First-principles data

According to r2SCAN, trigonal BaSrPt2As2 (P-3m1, no. 164) has an atomic volume of 24.8 Å³/atom.
According to r2SCAN, hexagonal LaIr3Ge2 (P6/mmm, no. 191) has an atomic volume of 17.7 Å³/atom.
According to r2SCAN+rVV10, Cd3Sb2 (P21/m) has an atomic volume of 29.9 Å³/atom.
According to r2SCAN+rVV10, tetragonal cesium tetraiodogallate (I-4, no. 82) has an atomic volume of 43.2 Å³/atom.
At the r2SCAN level, rhombohedral nickel carbide shows an atomic volume of 9.6 Å³/atom.
At the r2SCAN+rVV10 level, tetragonal potassium tetraiodoaurate (I4/mcm, no. 140) shows an atomic volume of 40.1 Å³/atom. Measurements on KAuI4 (P21/c) find a volume of 38.89 Å³/atom (diffraction).
At the r2SCAN+rVV10 level, monoclinic copper monotelluride (P21/c, no. 14) shows an atomic volume of 23.3 Å³/atom. As measured, CuTe (Pmmn) has a volume of 22.45 Å³/atom (diffraction).
According to r2SCAN, tetragonal MnRuO4 (I41md, no. 109) has an atomic volume of 9.9 Å³/atom.
At the PBE level, tetragonal MoB2O6 (I41, no. 80) shows an atomic volume of 27.9 Å³/atom.
According to optB86b-vdW, orthorhombic Cs2PdS2 (Immm, no. 71) has an atomic volume of 28.4 Å³/atom.
According to r2SCAN, monoclinic AgZnVO4 (Pc, no. 7) has an atomic volume of 15.4 Å³/atom.
At the r2SCAN level, orthorhombic Ta5VIrAu (Pmm2, no. 25) shows an atomic volume of 16.8 Å³/atom.
According to PBE, cubic Ti3Co (Pm-3n, no. 223) has an atomic volume of 14.9 Å³/atom.
According to r2SCAN+U, triclinic LiCrVO6 (P1, no. 1) has an atomic volume of 15.8 Å³/atom.
At the PBE level, monoclinic Li2MnF4 (Pc, no. 7) shows an atomic volume of 14.3 Å³/atom.
According to HSEsol, Cs2NaLaBr6 (I4/m) has an atomic volume of 37.5 Å³/atom.
According to PBE, orthorhombic CdMnO3 (Pnma, no. 62) has an atomic volume of 10.5 Å³/atom.
According to r2SCAN+U, monoclinic V3Re2F15 (C2, no. 5) has an atomic volume of 15.5 Å³/atom.
At the r2SCAN level, Eu2AlSiO6 (Fm-3m) shows an atomic volume of 10.1 Å³/atom.
According to PBE, LiMgCuSi (F-43m) has an atomic volume of 14.4 Å³/atom.
According to r2SCAN, monoclinic Na3ScIr2O9 (C2/c, no. 15) has an atomic volume of 11.4 Å³/atom.
According to PBE, Ge2TeS (Pmc21) has an atomic volume of 26.0 Å³/atom.
At the r2SCAN level, cubic Pt2MnAl (Fm-3m, no. 225) shows an atomic volume of 14.7 Å³/atom.
According to r2SCAN+rVV10, orthorhombic LuAsO3 (Pnma, no. 62) has an atomic volume of 13.0 Å³/atom.